{"compound": "VAlO3", "space_group": "R-3", "system": "-3% biaxial strain in the (0001) plane", "method": "optB86b-vdW", "net magnetic moment [μB/atom]": 0.20}
{"compound": "Bi3Sb2Te5", "space_group": "R-3m", "method": "DFT (r2SCAN)", "remark": "doubtful: it includes the strain energy of another functional's geometry", "formation energy [eV/atom]": -0.01}
{"compound": "Ge2NiRu", "space_group": "P4/mmm", "method": "SevenNet-0 (machine-learned potential)", "lowest optical phonon at the zone centre (negative if imaginary) [cm⁻¹]": -59.56}
{"compound": "Al6BGaN8", "space_group": "P-42m", "method": "DFT-PBE", "lattice constant a [Å]": 4.333, "lattice constant c [Å]": 8.625, "density [g/cm³]": 3.635, "mean distance to the nearest neighbour [Å]": 1.821}
{"compound": "O6Pb2SnTi", "space_group": "Pmm2", "method": "DFT-PBE", "volume [Å³/atom]": 13.8}
{"compound": "rock salt PbS", "method": "DFT-PBEsol", "volume [Å³/atom]": 25.7, "experiment": "volume 26.15 Å³/atom (diffraction)"}
{"compound": "BGaP2", "space_group": "R3m", "method": "DFT (LDA)", "lowest optical phonon at the zone centre (negative if imaginary) [cm⁻¹]": 127.3}
{"compound": "Ba2HfO4", "space_group": "I4/mmm", "system": "-1% uniaxial strain along [001]", "method": "DFT-PBE", "volume [Å³/atom]": 17.0}
{"compound": "MgZn3S2Se2", "space_group": "Pm", "system": "+3.6% shear strain between [001] and [100]", "method": "PET-OMat-S (machine-learned potential)", "energy relative to the unstrained cell [meV/atom]": 2.075, "shear stress [GPa]": 0.806}
{"compound": "L10 PdPt", "system": "-0.5% biaxial strain in the (001) plane", "method": "MACE-MPA-0 (machine-learned potential)", "volume [Å³/atom]": 15.4}
{"compound": "Si6TiWZr", "space_group": "P2", "method": "rev-vdW-DF2", "remark": "doubtful: it includes the strain energy of another functional's geometry", "formation energy [eV/atom]": -0.43}
{"compound": "Cd4SSeTe2", "space_group": "P3m1", "system": "P3m1 order with 40% unlike pairs", "method": "Stillinger-Weber (force field)", "volume [Å³/atom]": 29.9}
{"compound": "N2TaTi", "space_group": "P-6", "method": "optB88-vdW", "density of states within about 0.4 eV of the Fermi level [states/eV per atom]": 0.367}
{"compound": "Sc4GaAl3N8", "space_group": "Pm", "method": "DFT-PBE", "computed band gap [eV]": 0.65}
{"compound": "O8PbSi2Sn", "space_group": "Imm2", "method": "mBJ", "computed band gap [eV]": 2.47}
{"compound": "CSi2", "space_group": "C2/m", "system": "-1.6% biaxial strain in the (100) plane", "method": "DFT-PBE", "lattice constant a [Å]": 11.35, "lattice constant b [Å]": 3.181, "lattice constant c [Å]": 4.812, "density [g/cm³]": 2.878, "mean distance to the nearest neighbour [Å]": 1.809, "shortest distance from Si to its first shell of neighbours [Å]": 1.932}